First-principles data

Compound & Space group & Case & expt. & Functional & Remark & Result \\
\hline
Y$_5$Pd$_4$Ga & P4/mmm, No. 123 & neutral B interstitial defect ($\mathrm{B_{i}}$), 40-atom supercell, elemental reference states & - & SG4 & doubtful: it includes the strain energy of another functional's geometry & E$_f$ 0.76 eV \\
NbMoCr$_2$C$_2$ & P4mm, No. 99 & (110) surface, 8.6 Å slab & - & TM & doubtful: it includes the strain energy of another functional's geometry & γ$_{surf}$ 2.18 J m⁻² \\
Ti3NbRu3Co & Amm2 & neutral Ti vacancy (site 1 of 2), 32-atom cell & - & DFT-PBEsol & - & N(E) within ~0.4 eV of E$_F$ 0.625 states/eV per atom; DOS spin polarization near E$_F$ 7.20 %; net magnetic moment of the simulation cell (spin only) 1.89 μB; largest local spin magnetic moment μ$_{spin}$ 0.922 μB \\
Mn$_3$NiSn$_8$ & P422, No. 89 & - & - & MACE-MPA-0 (machine-learned potential) & not the ground state & E$_f$ -0.03 eV atom⁻¹ \\
trigonal Na$_3$InCl$_6$ & - & (0001) surface, 12.4 Å slab & - & r2SCAN+D4 & - & EA 4.18 eV \\
SnGe$_6$ & R$\bar{3}$m, No. 166 & neutral H interstitial defect ($\mathrm{H_{i}}$), 42 atoms per supercell & - & DFT-r2SCAN & - & N(E) within ~0.4 eV of E$_F$ 0.095 states/eV per atom \\
Zn6S2Se3Te & P-4m2 & neutral S vacancy, 24-atom cell & - & DFT-HSE06 & - & computed maximum gap around the Fermi energy 2.133 eV; computed energy gap between occupied and unoccupied states 2.133 eV \\
Ga5P3As2 & Cm & - & - & DFT-PBEsol & - & B$_0$ 78 GPa \\
anticotunnite Cs$_2$S & - & (110) surface, 13.5 Å slab & - & rev-vdW-DF2 & - & computed bandgap 1.28 eV \\
MgO & P6$_3$mc, No. 186 & - & MgO (Fm-3m): volume = 9.34 Å³/atom (diffraction) & SevenNet-l3i5 (machine-learned potential) & - & volume 12.3 A^3/atom \\
NbCrS$_5$ & P2$_1$/m, No. 11 & free-standing 2D crystal, layer count 1 & - & r2SCAN+rVV10 & - & vacuum work function 5.20 eV \\
Sc$_6$ZrS$_8$ & Fm$\bar{3}$m, No. 225 & neutral N interstitial defect ($\mathrm{N_{i}}$), 30-atom supercell, elemental reference states & - & PET-OMat-S (machine-learned potential) & - & E$_f$ 1.37 eV \\
monoclinic HfO$_2$ & P2$_1$/c, No. 14 & - & formation enthalpy = -1144.7 kJ/mol, or -3.9547 eV/atom (monoclinic, 298 K) & DFT (LDA) & doubtful: it includes the strain energy of another functional's geometry & E$_f$ -4.00 eV atom⁻¹ \\
TiPdZn$_2$ & F$\bar{4}$3m, No. 216 & Ag-on-Pd substitution ($\mathrm{Ag_{Pd}}$), 1 of 8 replaced & - & DFT-HSE06 & - & substitution energy 1.63 eV \\
Li10CuAgO8 & C2/m & - & - & DFT-HSE06 & - & median optical transition energy E$_{med}$ 6.540 eV; Li$_5$CuO$_4$–Li$_5$AgO$_4$ mixing energy (C2/m endmembers as reference) 3.060 meV atom⁻¹ \\
SrAgBiSe3 & P21/m & (010) surface, 10.4 Å film & - & DFT-HSE06 & - & computed bandgap 2.16 eV \\